First-principles data

compound & symmetry & system & method & result & experiment \\
\hline
monoclinic RuHfSr2O6 & #12 & +1% isotropic strain within the (100) plane & DFT (PBEsol) & lattice parameter along the a axis 9.747 Å; b-axis lattice constant 5.683 Å; lattice parameter c 5.729 Å; ρ$_{calc}$ 7.107 g/cm3; mean distance to the closest neighbouring atom 2.105 Å; shortest center-to-vertex distance in the O coordination polyhedron 1.965 Å & - \\
CaHgGeSb2 & P-6m2 & - & DFT (r2SCAN) & lattice parameter along the a axis 4.547 Å; lattice parameter c 17.17 Å; ρ$_{calc}$ 6.014 g/cm3; mean distance to the closest neighbouring atom 2.824 Å; shortest center-to-vertex distance in the Hg coordination polyhedron 2.788 Å; largest Hg–ligand distance in the first coordination shell 2.868 Å & - \\
Au2CuSn3 & C2/m & -2% uniaxial strain along [010] & DFT (PBEsol) & lattice parameter along the a axis 22.50 Å; b-axis lattice constant 4.177 Å; lattice parameter c 5.370 Å; ρ$_{calc}$ 10.71 g/cm3; mean distance to the closest neighbouring atom 2.702 Å; shortest center-to-vertex distance in the Cu coordination polyhedron 2.680 Å & - \\
CaPbTi2O5S & Amm2 & at 10 GPa & DFT (PBE) & lattice parameter along the a axis 3.587 Å; b-axis lattice constant 8.409 Å; lattice parameter c 9.085 Å; ρ$_{calc}$ 5.515 g/cm3; mean distance to the closest neighbouring atom 1.999 Å; shortest center-to-vertex distance in the Ti coordination polyhedron 1.744 Å & - \\
Fe3Co3AsP2 & Pm & - & DFT (PBE) & lattice parameter along the a axis 5.823 Å; b-axis lattice constant 3.447 Å; lattice parameter c 5.844 Å; ρ$_{calc}$ 7.814 g/cm3; mean distance to the closest neighbouring atom 2.254 Å; β (conventional cell) 119.3 degrees & - \\
ZrTiN$_{2}$O & Cm & at 20 GPa & DFT (PBEsol) & lattice parameter along the a axis 12.80 Å; b-axis lattice constant 3.097 Å; lattice parameter c 7.790 Å; ρ$_{calc}$ 6.037 g/cm3; mean distance to the closest neighbouring atom 1.987 Å; shortest center-to-vertex distance in the N coordination polyhedron 1.878 Å & - \\
β-digallium triselenide & - & -2.25% biaxial strain in the (001) plane & DFT (PBEsol) & lattice parameter along the a axis 6.514 Å; b-axis lattice constant 11.40 Å; lattice parameter c 6.680 Å; ρ$_{calc}$ 5.308 g/cm3; mean distance to the closest neighbouring atom 2.390 Å; shortest center-to-vertex distance in the Se coordination polyhedron 2.346 Å & Ga2Se3 (Cc): a = 6.66 Å (diffraction structure determination, on the paper's own axes) \\
MnHfO3 & R3c & +0.75% biaxial strain in the (0001) plane & DFT (PBE) & lattice parameter along the a axis 5.424 Å; lattice parameter c 14.36 Å; ρ$_{calc}$ 7.663 g/cm3; mean distance to the closest neighbouring atom 2.070 Å; shortest center-to-vertex distance in the Hf coordination polyhedron 2.060 Å; largest Hf–ligand distance in the first coordination shell 2.152 Å & - \\
ordered Sc$_{0.875}$Al$_{0.125}$N & C2/m & - & DFT (PBEsol) & lattice parameter along the a axis 13.66 Å; b-axis lattice constant 3.127 Å; lattice parameter c 10.36 Å; ρ$_{calc}$ 4.353 g/cm3; mean distance to the closest neighbouring atom 2.188 Å; β (conventional cell) 128.5 degrees & - \\
Sr2HfTiO6 & P4/mmm & at 6 GPa & DFT (PBEsol) & lattice parameter along the a axis 5.582 Å; lattice parameter c 3.977 Å; ρ$_{calc}$ 6.668 g/cm3; mean distance to the closest neighbouring atom 2.115 Å; shortest center-to-vertex distance in the O coordination polyhedron 1.920 Å; largest O–ligand distance in the first coordination shell 2.027 Å & - \\
CsPbClBr$_{2}$ & P4/mmm & at 0.5 GPa & DFT (PBE) & lattice parameter along the a axis 5.971 Å; lattice parameter c 5.656 Å; ρ$_{calc}$ 4.408 g/cm3; mean distance to the closest neighbouring atom 3.148 Å; shortest center-to-vertex distance in the Pb coordination polyhedron 2.828 Å; largest Pb–ligand distance in the first coordination shell 2.986 Å & - \\
calcia & - & - & DFT (PBE) & lattice parameter along the a axis 4.839 Å; ρ$_{calc}$ 3.287 g/cm3; mean distance to the closest neighbouring atom 2.420 Å; shortest center-to-vertex distance in the Ca coordination polyhedron 2.420 Å; largest Ca–ligand distance in the first coordination shell 2.420 Å & a = 4.811 Å, density 3.3 g/cm³ (298 K) \\
MoSeTe & P-3m1 & -1.2% biaxial strain in the (0001) plane & PBE+D3(BJ) & lattice parameter along the a axis 3.345 Å; lattice parameter c 13.29 Å; ρ$_{calc}$ 7.797 g/cm3; mean distance to the closest neighbouring atom 2.589 Å; shortest center-to-vertex distance in the Mo coordination polyhedron 2.532 Å; largest Mo–ligand distance in the first coordination shell 2.703 Å & - \\
ScGa$_{2}$AlO$_{6}$ & Cm & at 2.5 GPa & DFT (PBE) & lattice parameter along the a axis 11.27 Å; b-axis lattice constant 3.041 Å; lattice parameter c 6.419 Å; ρ$_{calc}$ 4.829 g/cm3; mean distance to the closest neighbouring atom 1.907 Å; shortest center-to-vertex distance in the Ga coordination polyhedron 1.842 Å & - \\
Eu$_{2}$IrGa$_{3}$ & P6$_{3}$/mmc & - & PBE+U & lattice parameter along the a axis 5.740 Å; lattice parameter c 8.791 Å & a = 5.678, c = 8.691 Å (293 K, Guinier X-ray powder diffraction) \\
ordered Sn$_{0.25}$Si$_{0.75}$O$_{2}$ & C2/m & -1% uniaxial strain along [010] & DFT (PBEsol) & lattice parameter along the a axis 8.603 Å; b-axis lattice constant 5.624 Å; lattice parameter c 4.374 Å; ρ$_{calc}$ 5.195 g/cm3; mean distance to the closest neighbouring atom 1.799 Å; shortest center-to-vertex distance in the Si coordination polyhedron 1.758 Å & - \\
YAg$_{2}$AlH$_{8}$ & I$\bar{4}$ & - & DFT (PBEsol) & lattice parameter along the a axis 4.782 Å; lattice parameter c 10.31 Å; ρ$_{calc}$ 4.783 g/cm3; mean distance to the closest neighbouring atom 1.800 Å & - \\
Sn$_{4}$Ge$_{3}$Si$_{5}$ & Cm & +1% biaxial strain in the (100) plane & DFT (PBEsol) & lattice parameter along the a axis 10.07 Å; b-axis lattice constant 4.176 Å; lattice parameter c 16.19 Å; ρ$_{calc}$ 4.289 g/cm3; mean distance to the closest neighbouring atom 2.480 Å; shortest center-to-vertex distance in the Ge coordination polyhedron 2.418 Å & - \\
RuCo2Ni2Si10 & R-3m & -2% biaxial strain in the (0001) plane & DFT (PBE) & lattice parameter along the a axis 3.726 Å; lattice parameter c 48.89 Å; ρ$_{calc}$ 5.230 g/cm3; mean distance to the closest neighbouring atom 2.297 Å; shortest center-to-vertex distance in the Ni coordination polyhedron 2.288 Å; largest Ni–ligand distance in the first coordination shell 2.412 Å & - \\
HfTaN2 & P-6m2 & - & DFT (PBEsol) & lattice parameter along the a axis 3.017 Å; lattice parameter c 5.508 Å; ρ$_{calc}$ 14.82 g/cm3; mean distance to the closest neighbouring atom 2.207 Å; shortest center-to-vertex distance in the N coordination polyhedron 2.193 Å; largest N–ligand distance in the first coordination shell 2.248 Å & - \\
GaAl$_{2}$PAs$_{2}$ & I$\bar{4}$m2 & - & DFT (PBE) & lattice parameter along the a axis 4.005 Å; lattice parameter c 16.95 Å; ρ$_{calc}$ 3.719 g/cm3; mean distance to the closest neighbouring atom 2.440 Å & - \\
Ba$_{2}$NiB$_{2}$O$_{6}$ & C2/m & - & PBE+U & lattice parameter along the a axis 9.421 Å; b-axis lattice constant 5.304 Å; lattice parameter c 6.352 Å; β (conventional cell) 117.8 degrees & - \\
In2NTe & R-3m & - & DFT (PBE) & lattice parameter along the a axis 3.800 Å; lattice parameter c 20.18 Å; ρ$_{calc}$ 7.330 g/cm3; mean distance to the closest neighbouring atom 2.650 Å & - \\
ZrTiGe$_{2}$Si$_{2}$ & P2 & -1% biaxial strain in the (001) plane & DFT (r2SCAN) & lattice parameter along the a axis 4.997 Å; b-axis lattice constant 8.570 Å; lattice parameter c 5.113 Å; ρ$_{calc}$ 5.916 g/cm3; mean distance to the closest neighbouring atom 2.640 Å; shortest center-to-vertex distance in the Zr coordination polyhedron 2.674 Å & - \\